DFT results

Q: What does PET-OMat-S+D3(BJ) (machine-learned potential) give for Na2SnMoO6 (R-3)?
A: The elastic stiffness constant C44 is 37.64 GPa.

Q: What does DFT (PBE) give for ZrSiO4 (zirconium silicate) (P4/nbm, No. 125) (+4.5% shear strain between [100] and [001]) (remark: doubtful)?
A: The average electron effective mass is 2.09 m_0.

Task: estimate the PET-MAD-S 1.6 (machine-learned potential) result for VTa2C3 (Immm, No. 71) (-1.2% biaxial strain in the (100) plane).
Answer: elastic strain energy 4.952 meV/atom and mean biaxial stress (tension positive) -6.485 GPa

Task: estimate the GW (G0W0 from PBE) result for GeSiO4 (F-43m) (on the lattice of HfSiO4).
Answer: computed direct band gap 3.740 eV

Q: What does DFT (PBEsol) give for AlGa5N6 (Cm, No. 8) (-1.2% biaxial strain in the (001) plane)?
A: The computed direct band gap is 2.285 eV.

Task: estimate the PBE+D3(BJ) result for HfWO4 (P-6m2, No. 187) (remark: doubtful).
Answer: mean density of states in a window of roughly ±0.2 eV centred on E_F 0.102 states/eV per atom

Q: What does HSE06@PBE give for CdZn2SSe2 (Cm) (+1% uniaxial strain along [100], other dimensions held)?
A: The computed direct band gap is 1.810 eV.

Q: What does GFN1-xTB (tight binding) give for SnSi4C5 (R3m) (+1.5% uniaxial strain along [11-20])?
A: The computed direct band gap is 2.588 eV.

Q: What does rigid-ion Morse (force field) give for ZrMg2O4 (Imma, No. 74) (+1% uniaxial strain along [010])?
A: The average volume per atom is 12.1 Å^3/atom.

Task: estimate the DFT (r2SCAN) result for C-type yttria (-1.2% biaxial strain in the (001) plane).
Answer: average volume per atom 14.8 Å^3/atom
Experiment gives unstrained Y2O3 (Ia-3) a volume of 14.81 Å³/atom (diffraction).

Task: estimate the PBE+SOC result for rock-salt tin(II) telluride (-1% biaxial strain in the (110) plane).
Answer: elastic strain energy 1.765 meV/atom and mean biaxial stress (tension positive) -0.872 GPa

Q: What does PET-OMAD-S (machine-learned potential) give for AuCd3 (Pm-3m)?
A: The bulk modulus K is 76 GPa.

Q: What does DFT (PBEsol) give for Fe4Zr3Sb2 (P-62m, No. 189) (+1.5% uniaxial strain along [11-20])?
A: The elastic strain energy is 1.735 meV/atom and the uniaxial tensile stress (negative in compression) is 2.320 GPa.

Q: What does HSE06@PBE give for SnHfZn2O6 (R3, No. 146) (+1.6% biaxial strain in the (10-10) plane)?
A: The computed direct band gap is 4.151 eV.

Task: estimate the DFT (PBE) result for Ga3PAs2 (P3m1) (P3m1 order with 17% unlike pairs).
Answer: a 3.993 Å, unit-cell parameter c 19.75 Å, density 4.749 g/cm³ and mean nearest-neighbor separation 2.438 Å

Q: What does LAK give for SnZnO2 (I4mm, No. 107) (remark: doubtful: it includes the strain energy of another functional's geometry)?
A: The formation enthalpy is -1.57 eV atom⁻¹.

Task: estimate the DFT (PBEsol) result for AlInSb2 (P-4m2, No. 115) (-1% uniaxial strain along [100]).
Answer: average volume per atom 31.7 Å^3/atom

Q: What does HSE06@PBE give for H4MgZnO4 (C2/m, No. 12)?
A: The computed E_gap is 5.00 eV.

Task: estimate the DFT (PBEsol) result for AlScZnO4 (R3m, No. 160).
Answer: average volume per atom 11.3 Å^3/atom

Q: What does DFT (PBE) give for ReVS2Te2 (P-6m2, No. 187) (remark: doubtful: it includes the strain energy of another functional's geometry)?
A: The formation enthalpy is -0.22 eV atom⁻¹.

Q: What does DFT (PBEsol) give for cesium silver indium chloride double perovskite (Fm-3m, No. 225) (+3% biaxial strain in the (001) plane)?
A: The elastic strain energy is 6.189 meV/atom and the mean biaxial stress (tension positive) is 1.009 GPa.

Task: estimate the PBE+D3(BJ) result for In4Se3S (P3m1, No. 156) (-1.5% biaxial strain in the (0001) plane).
Answer: average volume per atom 27.9 Å^3/atom

Task: estimate the DFT (PBE) result for MoFeB2 (Pmc21) (on the lattice of CrFeB2).
Answer: total magnetic moment per atom 0.33 μ_B/atom

Q: What does DFT (r2SCAN) give for cubic lithium bismuthide (Fm-3m, No. 225) (-2.25% uniaxial strain along [111])?
A: The average volume per atom is 18.6 Å^3/atom.

Q: What does DFT (PBEsol) give for LiBSe2 (Cm, No. 8)?
A: The formation enthalpy is -0.36 eV atom⁻¹.

Q: What does DFT (PBE) give for In3La5 (P63/mcm, No. 193)?
A: The computed E_gap is 0.00 eV.

Task: estimate the PET-MAD-S 1.6 (machine-learned potential) result for Ni2AsBi (P-6m2, No. 187) (+0.75% biaxial strain in the (0001) plane).
Answer: elastic strain energy 0.838 meV/atom and mean biaxial stress (tension positive) 1.088 GPa

Task: estimate the MACE-MPA-0 (machine-learned potential) result for AsGaAl2N4 (Pm, No. 6).
Answer: formation enthalpy -0.56 eV atom⁻¹

Q: What does AM05 give for TiTa2N3 (P-6m2, No. 187) (at 4 GPa)?
A: The mean density of states in a window of roughly ±0.2 eV centred on E_F is 0.404 states/eV per atom.

Q: What does DFT (r2SCAN) give for NbTa2HfC4 (Pmm2, No. 25)?
A: The formation enthalpy is -0.85 eV atom⁻¹.

Task: estimate the DFT (r2SCAN) result for NbTa2N3 (P-3m1, No. 164) (remark: doubtful: it includes the strain energy of another functional's geometry).
Answer: formation enthalpy -1.11 eV atom⁻¹

Q: What does DFT (PBEsol) give for Zn2La (Imma, No. 74)?
A: The mean density of states in a window of roughly ±0.2 eV centred on E_F is 0.803 states/eV per atom.